1. TiNbO4 (Cmmm): DFT-r2SCAN density of states N(E) averaged over approximately E$_{F}$ ± 0.2 eV 0.571 states/eV per atom
2. NbTaS$_{2}$Se$_{2}$, 2D slab: WC (remark: doubtful) density of states N(E) averaged over approximately E$_{F}$ ± 0.4 eV 0.647 states/eV per atom
3. KNaH2 (P4/mmm): DFT-PBEsol bulk modulus B$_{0}$ 18 GPa
4. Ti2ZrNbGe2Si6 (C222): r2SCAN+D3(BJ)-ATM density of states N(E) averaged over approximately E$_{F}$ ± 0.4 eV 0.275 states/eV per atom, energy relative to the composition-weighted average of TiNbGeSi$_{3}$ and TiZrGeSi$_{3}$ in their C222 forms -2.834 meV per atom
5. ZrTi4N5 (Immm), (001) surface, 22.7 Å film: optB88-vdW work function φ 3.36 eV
6. AgAuCuSn(11-20) slab (P3m1, no. 156), 4.2-Å-thick slab: DFT-r2SCAN work function φ 4.37 eV
7. PdNiTe$_{4}$ (C2/m, no. 12): SevenNet-l3i5 (machine-learned potential) bulk modulus B$_{0}$ 47 GPa
8. CoAg(10-10) slab (R-3m, no. 166), 6.2-Å-thick slab: BLYP (remark: doubtful: it includes the strain energy of another functional's geometry) surface energy γ 0.52 J m⁻²
9. rutile SnO$_{2}$(100) slab, 11.9-Å-thick slab: DFT (LDA) computed bandgap energy 1.48 eV; vs experiment: bulk SnO2 (P42/mnm): band gap = 3.6 eV (bulk)
10. alpha-quartz SiO2 (P3121), (0001) surface, 12.7 Å film: HSE06+D3(BJ) computed direct gap E$_{g}$,dir 5.608 eV; vs experiment: bulk SiO2 (P42/mnm): optical gap = 8.75 eV (single crystal, 290 K, optical absorption threshold)
11. ScIn$_{3}$O$_{6}$ (R3, no. 146): SevenNet-0+D3(BJ) (machine-learned potential) elastic constant C$_{44}$ 57.75 GPa
12. AlN(110) slab (F-43m, no. 216), 9.3-Å-thick slab: PBE0@PBE VBM depth below vacuum 6.97 eV; vs experiment: AlN (P63mc): ionisation energy = 9.5 eV (air-exposed epitaxial film, unchanged after sputter and anneal, synchrotron ARUPS)
13. Ni$_{3}$Sn(100) slab (Pmmn, no. 59), 8.4-Å-thick slab: DFT-PBEsol work function φ 4.85 eV
14. theta-Al$_{2}$O$_{3}$(100) slab, 5.8-Å-thick slab: HSE06@PBE VBM depth below vacuum 8.37 eV
15. Mg2ZnO3 (Immm), neutral Li interstitial, 30-atom cell: DFT-PBE maximum change in position of a host atom 0.449 Å
16. B$_{2}$NP(11-20) slab (R3m, no. 160), 5.8-Å-thick slab: optB88-vdW VBM depth below vacuum 5.59 eV